NbPt₄SSe₉ [P3m1, no. 156] | HSE06 (remark: doubtful: it includes the strain energy of another functional's geometry) | E_f -0.57 eV per atom
HgGa4As4S [R3m], +2.4% biaxial strain in the (10-10) plane | r²SCAN (remark: doubtful: the gap is so narrow that the bands may be inverted) | reciprocal of the direction-averaged inverse hole effective mass 0.068 m_0
Ca₂Au₄GaGe₃ [P4̄m2, no. 115], under an applied pressure of 4 GPa | PET-OMat-S (machine-learned potential) | V/N 20.1 A^3/atom
NiZrGeAs [P4/nmm, no. 129], under an applied pressure of 4 GPa | MACE-MPA-0 (machine-learned potential) | V/N 15.9 A^3/atom
ZrWN₂ [P6̄, no. 174] | TPSS | calculated bandgap energy 0.00 eV
ScHf₂TiC₄ [P2/m, no. 10] | BEEF-vdW | E_f -0.78 eV per atom
vanadium(IV) oxide (VO₂) [Pa3̄, no. 205], at the lattice parameters of SnO₂ | r²SCAN | magnetic moment 0.33 Bohr magnetons per atom
Pb8S5SeTe2 [P2/m], +3% uniaxial strain along [001] | HSE06 | unit-cell edge length a 7.461 Å | unit-cell parameter b 4.287 Å | lattice parameter c 14.81 Å | mass density 7.663 g/cm3 | average distance from each atom to its closest neighbor 3.022 Å | minimum first-shell coordination distance d_min of S 2.975 Å
MgMnRu4Ga2 [P4/mmm] | r2SCAN+rVV10 (remark: doubtful) | V/N 13.6 A^3/atom
Y₂NiGe₃ [P6/mmm, no. 191], +3% (112̄0) biaxial strain | r²SCAN | DOS near E_F (about ±0.4 eV) 0.367 states/eV per atom | strain-induced change in total energy 19.67 meV per atom | mean biaxial stress (tension positive) 5.225 GPa
ScTiPd [P6̄2m, no. 189] | r2SCAN+rVV10 | DOS near E_F (about ±0.2 eV) 0.774 states/eV per atom
BaAg₂As₂ [I4/mmm, no. 139], uniaxial strain ε = -0.8% along [001] | r²SCAN | mean transverse normal strain 0.302 %
Sc₂Ag₅ [I4/mmm, no. 139] | PBEsol | mass density 8.121 g/cm3 | average distance from each atom to its closest neighbor 2.849 Å | unit-cell edge length a 3.478 Å | lattice parameter c 21.27 Å | average Sc-site bond length (12 nearest neighbors) 3.114 Å
Mn₄Se₃S [P4̄3m, no. 215] | PBEsol (remark: not the ground state) | DOS near E_F (about ±0.2 eV) 0.546 states/eV per atom | spin polarization ratio near the Fermi energy -42.94 % | G_H 13.33 GPa | VRH-averaged elastic modulus E 35.68 GPa | elastic tensor component C11 47.47 GPa | elastic tensor component C12 31.53 GPa
orthorhombic Bi2Se3 [Pnma], -0.75% uniaxial strain along [010] | HSE06 | calculated bandgap energy 1.53 eV [expt.: unstrained Bi2Se3 (trigonal layered, R-3m): band gap 0.2 eV (optical measurement)]
NaScAg₂Cl₆ [R3, no. 146] | PBEsol (remark: doubtful: two programs disagree under PBEsol) | reciprocal of the direction-averaged inverse hole effective mass 2.160 m_0